First-principles data

DFT (LDA) gives a neutral Sn antisite on the Ge site in GeSi2C2Sn (Cm) (36-atom supercell) a density of electronic states g(E) within roughly 0.4 eV on either side of the Fermi level of 0.108 states/eV per atom.
DFT-PBE predicts that the (100) surface plane of Al3AgLa (I4mm) (t_film = 6.6 Å) has a calculated bandgap of 0.0 eV.
PBE+D3(BJ) gives HfZrBr3Cl5 (P1) a calculated bandgap of 3.1 eV.
PBEsol+D3(BJ) gives the (11-20) surface plane of Cd2SSe (P3m1) (t_film = 6.4 Å) an ionisation energy of 6.0 eV.
DFT-HSE06 predicts that an isolated sheet of Sn2GeSe6 (R-3) (1L) has an electron affinity of 5.2 eV.
DFT-PBE gives the (001) surface plane of Cu5Au (P2/m) (t_film = 12.8 Å) an average nearest-neighbor distance ⟨dNN⟩ of 2.579 angstrom, a vertical distance between the film's topmost and bottommost nuclei of 10.79 angstrom and a closest atom–atom distance of 2.531 angstrom.
DFT-r2SCAN gives W substituting for Ta in Ta2O5 (Pbam) (1 in 8) (remark: doubtful) a total spin magnetic moment of the cell of 0.999 Bohr magnetons and a highest spin moment of any atom of 0.497 Bohr magnetons.
RPBE gives the (101) surface plane of PtS (platinous sulfide) (P42/mmc) (t_film = 12.2 Å) an electron affinity of 4.8 eV.
DFT-r2SCAN gives MoTaSe3Te (P3m1) (remark: doubtful) a density of electronic states g(E) within roughly 0.4 eV on either side of the Fermi level of 0.405 states/eV per atom.
DFT-PBEsol gives the (100) surface plane of NiPtGeSi (Pmn21) (t_film = 3.5 Å) a vacuum work function of 4.9 eV.
DFT-PBEsol gives K2TiF6 (dipotassium hexafluorotitanate) (P-3m1) a volume per atom of 15 A^3/atom. As measured, K2TiF6 (P-3m1) has a volume of 14.63 Å³/atom (diffraction).
DFT-PBE gives a (10-11) film of In (about 12 Å thick, with Sn for the outermost In) a density of electronic states g(E) within roughly 0.2 eV on either side of the Fermi level of 0.465 states/eV per atom.
DFT-HSE06 gives an isolated sheet of MoSeTe (Pm) (2L) (remark: doubtful) an ionisation energy of 5.3 eV.
HSEsol gives the (001) surface plane of MoW2Si4Ge2 (C2) (t_film = 6.7 Å) a calculated bandgap of 0.0 eV.
PBE+D3(BJ) predicts that neutral H in an interstitial position in Al2AsSb (P-4m2) (32-atom supercell) has a total spin magnetic moment of the cell of 0.916 Bohr magnetons and a highest spin moment of any atom of 0.363 Bohr magnetons.
PET-OMat-S (machine-learned potential) gives ZnCd2MgTe4 (I-4) a VRH shear modulus G of 14.78 GPa, an aggregate Young's modulus Y (VRH) of 38.99 GPa, an elastic tensor component C11 of 47.76 GPa, an elastic tensor component C12 of 29.81 GPa, an elastic tensor component C13 of 29.84 GPa and an elastic tensor component C33 of 48.03 GPa.
DFT (LDA) predicts that the (001) surface of CoRu (Cmcm) (11.7 Å film) has a vacuum work function of 5.2 eV.
DFT-PBEsol gives GeC7 (P-43m) a density of 4.597 g/cm^3, an average nearest-neighbor distance ⟨dNN⟩ of 1.644 angstrom, an a-axis lattice constant of 3.840 angstrom, an avg. distance from Ge to its 4 NNs of 1.807 angstrom and an avg. distance from C to its 4 NNs of 1.647 angstrom.
DFT-PBEsol gives GaK3Cl6 (Fm-3m) a density of 2.322 g/cm^3, an average nearest-neighbor distance ⟨dNN⟩ of 2.679 angstrom, an a-axis lattice constant of 10.46 angstrom and an avg. distance from K to its 6 NNs of 3.427 angstrom.
DFT-r2SCAN predicts that the (010) surface of WMoGeSi3 (Amm2) (9.1 Å film) has a γ_surf of 2.2 J/m².
DFT-r2SCAN gives PtNiAs4 (P21/c) a volume per atom of 17 A^3/atom.
SevenNet-0 (machine-learned potential) predicts that Cd3Mg2ZnS4Se2 (P3m1) has a formation energy of -0.9 eV per atom.
SevenNet-l3i5+D3(BJ) (machine-learned potential) predicts that In3GaSe3S (Cm) has a formation energy of -0.5 eV per atom.
vdW-DF predicts that an isolated sheet of TaHfSSe3 (Cm) (1L) (remark: doubtful: it includes the strain energy of another functional's geometry) has a formation energy of -1.1 eV per atom.